In4AlP5 in I-4, (100) surface, 18.5 Å film | PBE+D3(BJ) | ionization energy 4.39 eV
rhombohedral ordered GaTe₀.₅Se₀.₅ in R3m, No. 160, isolated sheet, 4 layers | PBE+D3(BJ) | cleavage energy E_cl 0.35 J/m^2
orthorhombic BiCdClS₂ in Pnma, No. 62, (001)-oriented surface, 12.5 Å film | MACE-MPA-0+D3(BJ) (machine-learned potential) | surface energy 0.58 J/m^2
orthorhombic CuHf₂Ni in Amm2, No. 38, (010)-oriented surface, 8.1 Å film | CHGNet 0.3.0 (machine-learned potential) | surface energy 1.38 J/m^2
CdMgCl4 in I-4 | HSE06@PBE | computed largest eigenvalue gap in the neighborhood of the Fermi level 5.433 eV | computed energy gap between occupied and unoccupied states 5.433 eV
cubic Ba₂O₆SnZr in Fm3̄m, No. 225 | GGA-PBEsol | computed bandgap energy 4.10 eV [measured: BaZr0.5Sn0.5O3 (alloy, Pm-3m): band gap = 4.2 eV (UV-vis diffuse reflectance at room temperature)]
orthorhombic ordered Sn₀.₅Si₀.₅O₂ in Cmmm, No. 65, neutral V_O (4-fold site), 24-atom cell | HSE06+D3(BJ) | computed largest eigenvalue gap in the neighborhood of the Fermi level 3.495 eV | computed energy gap between occupied and unoccupied states 3.495 eV
orthorhombic ordered Cd₀.₂Hg₀.₈Te in F222, No. 22, Bi_Hg (site 1 of 2), 1 in 12 | optB88-vdW | computed energy gap between occupied and unoccupied states 0.000 eV
monoclinic ordered GaP₀.₂As₀.₈ in Cm, No. 8, neutral V_As (site 4 of 4), 30-atom cell | GGA-PBEsol | computed largest eigenvalue gap in the neighborhood of the Fermi level 0.393 eV | computed energy gap between occupied and unoccupied states 0.000 eV [measured: GaP0.2As0.8 (alloy, F-43m): band gap = 1.67 eV (polycrystal, 1e+17 carriers per cm³, 300 K, direct, electroreflectance)]
tetragonal AlNb₂TaW₄ in P4/mmm, No. 123, neutral W_Al, 32-atom cell, from the pure elements | MACE-MPA-0 (machine-learned potential) | formation energy -0.82 eV
rhombohedral CdHgSTe in R3m, No. 160, (112̄0)-oriented surface, 4.4 Å film | GGA-PBEsol | surface energy 0.17 J/m^2
rhombohedral ordered AlAs₀.₅Sb₀.₅ in R3m, No. 160 | r²SCAN | a 4.191 Å | lattice parameter c 20.59 Å
CuAu-I-type MnNi | r²SCAN | DOS within ~0.4 eV of E_F 0.411 states/eV per atom | spin polarization near E_F -26.93 % | max. atomic spin moment m_s 3.819 μ_B
orthorhombic FTa₂ in Fmmm, No. 69, C_F, 1 in 12 | r²SCAN | substitution energy 5.29 eV
rhombohedral CsF₆Sb in R3̄, No. 148, (112̄0)-oriented surface, 3.8 Å film | optB88-vdW | ionization energy 9.42 eV
alpha-H₂Mg | HSE06@PBE | computed minimum vertical band gap 5.750 eV
orthorhombic Cd₂Te₃Zn in Imm2, No. 44, (010)-oriented surface, 20.2 Å film | GLLB-SC | computed minimum vertical band gap 2.018 eV
N₂OSi₂, slab model of the (110) surface, about 9 Å thick, with P for the outermost N | GGA-PBEsol | computed bandgap energy 1.91 eV
orthorhombic Ba₂O₉SrTi₃ in Cmmm, No. 65 | r²SCAN | effective mass of electrons 0.63 m₀
monoclinic BiS₃Sb in C2/m, No. 12 | GW (G0W0 from PBEsol) | computed bandgap energy 1.43 eV
hexagonal MoN₂Zr in P6̄m2, No. 187, (112̄0)-oriented surface, 8.9 Å film | GGA-PBE | work function φ 3.65 eV
monoclinic C₂HfN₆Zr₇ in Pm, No. 6 | PET-OMAD-S (machine-learned potential) | mean atomic volume 12.0 Å³ per atom
orthorhombic N₃NbTiZr in Imm2, No. 44, (010)-oriented surface, 6.6 Å film | rev-vdW-DF2 | DOS within ~0.2 eV of E_F 0.407 states/eV per atom
tetragonal CHfNTi in I4̄m2, No. 119, neutral V_C (next to 2 Hf and 4 Ti), 32-atom cell | GGA-PBEsol | DOS within ~0.4 eV of E_F 0.300 states/eV per atom